Calculated properties

## cubic Mn-Ga compound MnGa (P2_13), (001) surface plane, 7.1 Å film
GGA-PBEsol results
average DOS within approximately ±0.2 eV of the Fermi level: 0.722 states/eV per atom
spin polarization P close to the Fermi level: -43.18 %
largest single-site spin moment (m_max): 3.182 Bohr magnetons

## orthorhombic manganese cobalt boride (MnCoB4) (Pmm2), (110) surface plane, 9.4 Å film
DFT-LDA results
electron work function: 5.35 eV

## trigonal TiSiC2 (P3m1)
HSE results
calculated lowest direct band-gap energy E_dir: 1.690 eV

## trigonal In6PN5 (P31m)
HSE results
calculated Eg: 0.62 eV

## monoclinic Pd-Cu-Al-Sn compound PdCu4Al4Sn (Cm), neutral aluminum antisite on the copper site (next to 4 Al, 3 Cu, 1 Pd and 2 Sn), 30-atom cell, from the pure elements
PET-MAD-S 1.6 (machine-learned potential) results
formation energy E_f: 0.60 eV

## tetragonal LiSrAl2InP4 (P-42m)
PBE+D3 results
E_form: -0.61 eV per atom

## rhombohedral BiSbSeTe2 (R3m), sheet, 2 layers
r²SCAN results
calculated Eg: 0.62 eV

## zinc-blende CdS (F-43m)
GGA-PBE results
calculated Eg: 1.04 eV
expt.: band gap = 2.42 eV (sphalerite, 298 K)

## monoclinic BiSb3Se2Te4 (Pm), sheet, 1 layer
PBE+D3 results
calculated Eg: 0.84 eV

## zirconium titanium oxide (ZrTiO4), (100) film, about 8 Å thick, with Se for the outermost O
HSE results
calculated lowest direct band-gap energy E_dir: 3.830 eV

## monoclinic SnSiO4 (C2)
GGA-PBE results
lowest optical-branch frequency at the BZ center (negative for an imaginary mode): 71.11 1/cm
mean high-frequency relative permittivity: 2.559
isotropically averaged refractive index n(λ → ∞): 1.600

## monoclinic GeSiN2O (Cc), neutral silicon antisite on the germanium site, 30-atom cell, from the pure elements
GGA-PBE results
remark: doubtful: it includes the strain energy of another functional's geometry
formation energy E_f: -2.75 eV

## cubic Pt-Au compound Pt7Au (Fm-3m), neutral gold antisite on the platinum site (next to 12 Pt), 32-atom cell, Au-rich
r²SCAN results
formation energy E_f: 0.33 eV

## wurtzite GaN, (10-10) surface plane, 11.2 Å film
GGA-PBE results
CBM depth below vacuum: 4.20 eV
expt.: electron affinity = 4.06 eV ((10-10) face, scanning tunnelling spectroscopy in vacuum)

## cubic Au-Bi compound Au2Bi (Fd-3m), neutral gold monovacancy, 24-atom cell, Au-rich
r²SCAN results
formation energy E_f: 0.60 eV

## tetragonal cadmium copper fluoride (CdCuF4) (I4/mcm), substitutional chromium on the copper site, 1 in 4
r²SCAN+rVV10 results
remark: doubtful: the moment doesn't fit the electron count, so bands are partly filled on this k-mesh
net spin magnetisation per cell: 6.324 Bohr magnetons
largest single-site spin moment (m_max): 2.850 Bohr magnetons

## MnPtSb (F-43m)
GGA-PBE results
length of lattice vector a: 6.229 Å
density: 10.22 g cm⁻³
⟨dNN⟩: 2.697 Å
minimum interatomic distance: 2.697 Å
expt.: a = 6.2 Å (single crystal), density = 10.38 g/cm³ (C1b, slowly cooled from 850 C, ordered)

## hexagonal GaS, sheet, 4 layers
DFT-LDA results
calculated Eg: 1.61 eV
expt.: GaS (beta-GaS, hexagonal layered, P63/mmc): band gap = 2.44 eV (few layers, 10.3 nm, spectroscopic imaging ellipsometry)

## trigonal Mg2Zn2S3Se (P3m1), substitutional antimony on the sulfur site (next to 1 Mg and 3 Zn), under +1.6% of biaxial strain in the (0001) plane (on the ordered crystal's own axes), 16.7% Sb
GGA-PBEsol results
length of lattice vector a: 4.007 Å
lattice parameter c: 13.21 Å
average distance from the impurity site to the 4 nearest atoms: 2.698 Å
relative change in mean atomic volume: 4.051 %

## rhombohedral W-Cr compound W4Cr (R-3m), (0001) surface plane, 9.0 Å film
PET-OMat-S (machine-learned potential) results
surface formation energy: 3.71 J m-2

## trigonal cobalt selenide (CoSe) (P-3m1)
r²SCAN results
average DOS within approximately ±0.4 eV of the Fermi level: 0.784 states/eV per atom

## rhombohedral gallium aluminum nitride (GaAlN2) (R-3m), (11-20) surface plane, 7.3 Å film
GGA-PBEsol results
⟨dNN⟩: 1.980 Å
vertical distance between the film's topmost and bottommost nuclei: 5.776 Å
minimum interatomic distance: 1.925 Å

## orthorhombic barium strontium titanium oxide (BaSrTi2O6) (Imm2)
GGA-PBEsol results
remark: doubtful: it includes the strain energy of another functional's geometry
enthalpy of mixing ΔH_mix from the Amm2 end members BaTiO3 and SrTiO3: 7.568 meV atom⁻¹

## trigonal GeSi5C6 (P3m1), neutral silicon monovacancy (site 3 of 5), 48-atom cell, from the pure elements
PBEsol+D3(BJ) results
remark: doubtful: it includes the strain energy of another functional's geometry
formation energy E_f: 7.53 eV

## trigonal WSTe (P-3m1), neutral tellurium monovacancy, under -2.25% of biaxial strain in the (0001) plane (on the ordered crystal's own axes), 24-atom cell, from the pure elements
optB88-vdW results
remark: doubtful: the result may owe much to the strain of another method's geometry
formation energy E_f: 0.57 eV

## L10 PdZn (P4/mmm), neutral zinc antisite on the palladium site, 32-atom cell
GGA-PBEsol results
average DOS within approximately ±0.4 eV of the Fermi level: 0.290 states/eV per atom

## MnP-type NiSi (Pnma), (110) surface, 5.6 Å film
vdW-DF2 results
remark: doubtful: it includes the strain energy of another functional's geometry
surface formation energy: 1.70 J m-2

## CdZnTe2 (P3m1), (11-20) surface, 6.6 Å film
GGA-PBEsol results
VBM depth below vacuum: 5.47 eV

## HfMoCN (P3m1), (11-20) surface, 6.0 Å film
GGA-PBE results
surface formation energy: 2.51 J m-2

## cubic cesium rubidium hydride (Cs3RbH4) (Pm-3m)
SevenNet-0+D3(BJ) (machine-learned potential) results
VRH shear modulus G: 8.36 GPa
VRH Young's modulus: 21.29 GPa
highest Gamma-point phonon wavenumber of the calculated cell: 427.7 1/cm
enthalpy of mixing ΔH_mix from the Fm-3m end members CsH and RbH: 3.644 meV atom⁻¹

## trigonal ZrPtS2Se2 (P-3m1)
r²SCAN results
average DOS within approximately ±0.4 eV of the Fermi level: 0.104 states/eV per atom

## In3Ga2P3Sb2 (Cm), neutral Ga-on-In antisite (next to 4 Sb), 30-atom cell, from the pure elements
revPBE results
remark: doubtful: it includes the strain energy of another functional's geometry
formation energy E_f: -0.44 eV